First-principles data

At the DFT-r2SCAN level, Rh3Zn2Sb [P-3m1] (+2% uniaxial strain along [11-20]) shows a density of states within about 0.2 eV of the Fermi level of 0.515 states/eV per atom, an energy relative to the unstrained cell of 2.997 meV/atom and a uniaxial stress, positive in tension of 3.383 GPa. At the HISS level, tetragonal yttrium disilicide shows a density of states within about 0.2 eV of the Fermi level of 0.274 states/eV per atom. According to LAK, Mg4RhAg [P4/mmm, #123] (at 3 GPa) has a density of states within about 0.2 eV of the Fermi level of 0.266 states/eV per atom. At the DFT-PBEsol level, TiGa [P4/mmm, #123] (keeping the TiAl lattice) (remark: doubtful) shows a density of states within about 0.2 eV of the Fermi level of 0.827 states/eV per atom. At the vdW-DF-C09 level, Au3B2 [R-3c, #167] shows a density of states within about 0.2 eV of the Fermi level of 0.259 states/eV per atom. At the LDA+SOC level, WC-type ZrSe shows a density of states within about 0.2 eV of the Fermi level of 0.122 states/eV per atom. At the DFT-r2SCAN level, Sc2GeC [P63/mmc, #194] shows a density of states within about 0.2 eV of the Fermi level of 0.185 states/eV per atom. At the DFT-HSE06 level, Ti2InN [R3m, #160] shows a density of states within about 0.2 eV of the Fermi level of 0.409 states/eV per atom and a mean Fermi velocity of 3.844 10⁵ m/s. At the r2SCAN+SOC level, Pd2Ge [P4/nmm] shows a density of states within about 0.2 eV of the Fermi level of 0.173 states/eV per atom and an energy relative to the P-62m structure of 47.55 meV/atom. According to PBEsol+D3(BJ), Au3SF2 [Immm] (+1.6% uniaxial strain along [100]) has a density of states within about 0.2 eV of the Fermi level of 0.252 states/eV per atom. At the vdW-DF2 level, Mg2Au3Zn3 [Amm2, #38] shows a density of states within about 0.2 eV of the Fermi level of 0.227 states/eV per atom. According to DFT-PBEsol, CuTl2PSe2 [I-4m2, #119] has a density of states within about 0.2 eV of the Fermi level of 0.106 states/eV per atom, a shear modulus (Hill average) of 20.93 GPa, a Young's modulus (Hill average) of 55.81 GPa, an elastic constant C11 of 89.87 GPa, an elastic constant C12 of 31.20 GPa and an elastic constant C13 of 47.30 GPa. According to DFT-PBEsol, Au3In [P4/mmm] has a density of states within about 0.2 eV of the Fermi level of 0.367 states/eV per atom, a mean Fermi velocity of 9.946 10⁵ m/s, a Drude plasma energy (mean over directions) of 8.033 eV, a Drude plasma energy (in the basal plane) of 8.214 eV, a Drude plasma energy (along c) of 7.659 eV and a resistivity times mean free path, ρλ (mean over directions) of 8.829 10⁻¹⁶ Ω m². According to DFT-PBEsol, Ti2Se [P4/nmm] has a density of states within about 0.2 eV of the Fermi level of 0.827 states/eV per atom, a Drude plasma energy (mean over directions) of 2.095 eV, a Drude plasma energy (in the basal plane) of 2.337 eV, a Drude plasma energy (along c) of 1.499 eV, a resistivity times mean free path, ρλ (mean over directions) of 32.91 10⁻¹⁶ Ω m² and a resistivity times mean free path, ρλ (in the basal plane) of 26.26 10⁻¹⁶ Ω m². At the rSCAN level, PbSi3 [P3m1] shows a density of states within about 0.2 eV of the Fermi level of 0.133 states/eV per atom. At the vdW-DF2 level, iron monoboride (FeB) [Cmcm, #63] shows a density of states within about 0.2 eV of the Fermi level of 0.822 states/eV per atom, a mean Fermi velocity of 2.699 10⁵ m/s, a spin polarisation near the Fermi level of -45.48 % and a largest spin moment on one atom of 1.482 μB. When FeB (Pnma) is measured, the ordered moment is 1.1 μB (for Fe, 4 K, magnetisation). At the vdW-DF-cx level, PdCuO2 [C2/m, #12] (keeping the PdAgO2 lattice) shows a density of states within about 0.2 eV of the Fermi level of 0.298 states/eV per atom. At the optB88-vdW level, Ti3Te [Cmcm, #63] shows a density of states within about 0.2 eV of the Fermi level of 0.953 states/eV per atom. At the WC level, NiAu2In4 [R-3m] shows a density of states within about 0.2 eV of the Fermi level of 0.419 states/eV per atom. According to WC, scandium monogermanide (ScGe) [Cmcm, #63] (shear strain of +1.5% between the [001] and [100] directions) has a density of states within about 0.2 eV of the Fermi level of 0.518 states/eV per atom and a mean Fermi velocity of 4.364 10⁵ m/s. At the optB86b-vdW level, Mo3AlGa2Sb3 [Fmm2] (-2.4% biaxial strain in the (100) plane) shows a density of states within about 0.2 eV of the Fermi level of 0.129 states/eV per atom. According to HSEsol, fluorite-type PtSn2 [Fm-3m, #225] has a density of states within about 0.2 eV of the Fermi level of 0.253 states/eV per atom and a mean Fermi velocity of 10.96 10⁵ m/s. According to AM05, V2Mn3 [I4/mmm] has a density of states within about 0.2 eV of the Fermi level of 1.092 states/eV per atom. According to optB88-vdW, BaCu2InS4 [I-42m, #121] has a density of states within about 0.2 eV of the Fermi level of 0.415 states/eV per atom. According to DFT-HSE06, Ir3Pb2Al [P4/mmm, #123] has a density of states within about 0.2 eV of the Fermi level of 0.260 states/eV per atom. According to r2SCAN+SOC, Ga3AsSb2 [P3m1, #156] (at 4 GPa) has a density of states within about 0.2 eV of the Fermi level of 0.013 states/eV per atom. At the r2SCAN+SOC level, Ca2Ga3Al [Cm, #8] shows a density of states within about 0.2 eV of the Fermi level of 0.288 states/eV per atom. At the DFT-HSE06 level, Ni4AuAl3 [P4/mmm, #123] shows a density of states within about 0.2 eV of the Fermi level of 0.348 states/eV per atom. According to DFT (LDA), BaMg2Cu2 [I4/mmm, #139] (under uniaxial strain of -1.5% in the [001] direction) has a density of states within about 0.2 eV of the Fermi level of 0.564 states/eV per atom and a uniaxial stress, positive in tension of -0.463 GPa. At the BEEF-vdW level, Ba2V2Se2OF2 [I4/mmm] (+1.5% uniaxial strain along [100]) (remark: not the ground state) shows a density of states within about 0.2 eV of the Fermi level of 0.449 states/eV per atom, a spin polarisation near the Fermi level of 75.37 %, a largest spin moment on one atom of 2.427 μB, an energy relative to the unstrained cell of 1.356 meV/atom and a uniaxial stress, positive in tension of 1.365 GPa. At the DFT-HSE06 level, Ag3Ga [Pm-3m, #221] shows a density of states within about 0.2 eV of the Fermi level of 0.281 states/eV per atom and a mean Fermi velocity of 12.86 10⁵ m/s. According to DFT-PBEsol, ZnWF6 [P312, #149] (remark: doubtful: a missing or small moment may come from starting with too little spin, or none) has a density of states within about 0.2 eV of the Fermi level of 1.672 states/eV per atom.